alpha-Si3N4 in P31c, +1% biaxial strain in the (0001) plane, other dimensions held
functional: r2SCAN meta-GGA
calculated direct band gap: 5.174 eV
lab value: unstrained Si3N4 (P31c): optical gap = 5.6 eV (powder, diffuse reflectance edge)

Pt₂PbS₂Te in P-4m2, no. 115, (100) plane strained biaxially by +1.6%, remaining dimensions unchanged
functional: DFT (PBE)
remark: doubtful
D(E) averaged from about 0.4 eV below to about 0.4 eV above E_F: 0.298 states/eV per atom

21R-carborundum
functional: DFT (PBEsol)
total energy with respect to the P63mc structure (form 1): -0.10 meV/atom

Pt2VPdGe2Si2 in Pm
functional: MACE-MPA-0 (machine-learned potential)
remark: without LO-TO splitting
highest optical phonon frequency at Γ: 320 cm^-1